First-principles data

crystal & space group & system & lab value & theory & remark & result \\
\hline
Zr2NbMoC3 & R3m & - & - & DFT-HSE06 & - & ΔHf -0.59 eV atom⁻¹ \\
Co₂GeS₄ & I4̄2m & - & - & DFT-HSE06 & - & calculated direct band gap 2.878 eV; largest atomic spin magnetic moment 2.467 Bohr magnetons \\
SnSc₄C₂Se & P6̄m2 & - & - & r²SCAN+SOC & - & atomic volume 17.4 Å3/atom \\
Pt₂IBr₃ & P1 & -3% biaxial strain in the (001) plane & - & LAK & - & calculated E_gap 1.59 eV \\
InCoMn₂ & F4̄3m & - & saturation moment per atom 0.475 μB (polycrystal, 5 K, SQUID) & DFT-r2SCAN & not the ground state & magnetic moment per atom 2.10 Bohr magnetons per atom \\
RuYNaH₆ & F4̄3m & -2.4% biaxial strain in the (111) plane, other dimensions held & - & PBEsol+DMFT & - & highest long-lived on-site d-electron moment in the paramagnetic (PM) phase 0.000 Bohr magnetons; maximum short-time (τ = 0) d-shell moment 1.277 Bohr magnetons \\
Sc₄AsSbBi₂ & P2/m & - & - & DFT-r2SCAN & - & minimum optical phonon frequency ω_min at the Γ point (imaginary modes negative) 65.11 cm-1 \\
orthorhombic-I ZrO₂ & - & - & ZrO2 (monoclinic, P21/c): smallest direct gap 5.3 eV (electron energy loss spectroscopy) & evGW@r²SCAN & - & calculated direct band gap 5.833 eV \\
Dy2CuAu & Fm-3m & - & - & PBEsol+SOC & - & calculated E_gap 0.00 eV \\
RuAl2 & I4/mmm & - & - & DFT (LDA) & - & atomic volume 13.4 Å3/atom \\
In₂AuSrGe & I4mm & - & - & SevenNet-l3i5 (machine-learned potential) & - & minimum optical phonon frequency ω_min at the Γ point (imaginary modes negative) 33.35 cm-1 \\
Al₂LuSi₂ & P3̄m1 & +1.6% biaxial strain in the (0001) plane, other dimensions held & - & DFT-r2SCAN & - & nearest-neighbor distance averaged over all atoms 2.601 Å; shortest Si–X distance (X in the first shell) 2.517 Å; distance from Si to its farthest first-shell neighbor 2.525 Å \\
AlGa₂Sb₂As & Imm2 & - & - & DFT-PBEsol & - & harmonic mean of the directional hole effective masses 0.090 mₑ; isotropic shear modulus μ (Hill approximation) 33.85 GPa; E_VRH 85.08 GPa; νH 0.257; Vickers hardness HV from an empirical formula 5.112 GPa \\
AlNbHf₂ & P4/mmm & on the lattice of Hf2ZrAl & - & SCAN+rVV10 & - & calculated E_gap 0.00 eV \\
stannite SnMnCu₂Se₄ & I4̄2m & -1% biaxial strain in the (001) plane & - & N12 & - & magnetic moment per atom 0.58 Bohr magnetons per atom \\
GaCa₂Ge & Amm2 & - & - & DFT-PBEsol & - & minimum optical phonon frequency ω_min at the Γ point (imaginary modes negative) 111.8 cm-1; dimensionless electron–phonon coupling λel-ph 0.199; electron mean free path (EMFP) at room temperature 9.303 nm \\